Crystal & Symmetry & System & Functional & Remark & Result & observed \\
\hline
Bi8As16O35 & P1 & - & r²SCAN+rVV10 & - & shear modulus of elasticity 20 GPa; Young's modulus (Y) 48 GPa & - \\
Ta3V4Sn3C5 & R3m & - & r2SCAN meta-GGA & - & mean specific surface energy of the Wulff polyhedron 0.62 J m⁻²; surface area fraction of the dominant form on the equilibrium crystal shape 72 %; Wulff shape flatness 4.91; elongation of the equilibrium crystal shape 1; E_form (5 nm NP) -0.324 eV/atom & - \\
CrB4 & Pnnm & - & r2SCAN meta-GGA & - & bulk elastic modulus 282 GPa & bulk modulus 230 GPa (powder, high-pressure X-ray diffraction) \\
InLiI2(112) slab & I-42d & - & r²SCAN+rVV10 & perhaps lowered by a distortion & surface energy 0.19 J m⁻² & - \\
Ac4BaP4S & I4/m & - & r2SCAN meta-GGA & - & bulk elastic modulus 63 GPa & - \\
Pb3SiO5 & P21 & - & G0W0@r²SCAN (with r²SCAN's spin-orbit coupling added) & - & calculated G0W0+SOC direct band gap 3.65 eV; calculated difference between the direct and fundamental band gaps (G0W0+SOC) 0.08 eV & - \\
Cu3NaO4(211) slab & Pm-3n & slab: large & r2SCAN meta-GGA & - & F adsorption energy (r2SCAN) 0.25 eV & - \\
CaGeSi & R-3m & - & r²SCAN+rVV10 & - & formation energy -0.49 eV/atom & - \\
Pb2Zr2Hf3B8 & P-6m2 & - & r2SCAN meta-GGA & - & crystallographic density D_x 10.27 g/cm^3; cohesive energy E_c 6.56 eV/atom; total DOS at the Fermi energy 0.275 per eV per atom & - \\
Y2MgCd3As2Se4 & Cm & neutral Se vacancy & r²SCAN+rVV10 & - & net moment change per monovacancy (ΔM_vac) 0.00 μ_B & - \\
NiLa2Cl4 & P21/m & - & HSE06 hybrid DFT & - & calculated VBM–CBM gap 0.59 eV & - \\
Ni13Sc3B2 & P6/mmm & - & r2SCAN meta-GGA & the magnetic order is undecided & maximum local magnetic moment 0.52 μ_B; magnetization 0.00 T; magnitude of the spin polarization at the Fermi level 0.00 %; energy of the lowest non-ferromagnetic order relative to the ferromagnetic state -2 meV per magnetic atom & - \\
Ag3TaO4 & C2/c & - & r2SCAN meta-GGA & - & bulk elastic modulus 89 GPa & - \\
Hf2ZnGeSb2 & P-4m2 & - & r2SCAN meta-GGA & - & formation energy -0.35 eV/atom & - \\
Ir5Th2Na2Si5(001) slab & P4/nmm & - & r²SCAN+rVV10 & - & electron work function 2.94 eV & - \\
FeMn2SbO6 & P21/c & - & r²SCAN+U & - & crystallographic density D_x 5.88 g/cm^3; signed distance to the hull of all other phases (positive above) 40 meV atom⁻¹ & FeMn2SbO6 (ilmenite type, R-3): density 5.63 g/cm³ \\
CuNb4S8 & F-43m & - & DFT (PBEsol) & - & crystallographic density D_x 4.84 g/cm^3; signed distance to the hull of all other phases (positive above) 92 meV atom⁻¹; total DOS at the Fermi energy 0.62 per eV per atom & - \\
Mo6Ta6Mg4Ge2C9 & C2/m & - & r²SCAN-L & - & cell volume per atom 13.6 Å³ per atom & - \\
cristobalite-like BPO4(100) slab & - & alternative termination & r2SCAN meta-GGA & - & surface energy 2.27 J m⁻² & - \\
Ga4CuCo3 & Im-3m & - & r²SCAN+D3 & - & formation energy -0.16 eV/atom & - \\
Sr2Ca7O18H16 & C2/m & - & r2SCAN meta-GGA & - & cell volume per atom 11.5 Å³ per atom & - \\
BaIr2Zn2 & I4/mmm & - & r2SCAN meta-GGA & - & cell volume per atom 20.1 Å³ per atom & - \\
MoZnS4 & I-4 & - & vdW-DF3-opt2 & - & cell volume per atom 23.2 Å³ per atom & - \\
HfAuGa & P63mc & neutral Ga vacancy & r2SCAN meta-GGA & - & net moment change per monovacancy (ΔM_vac) 0.00 μ_B & - \\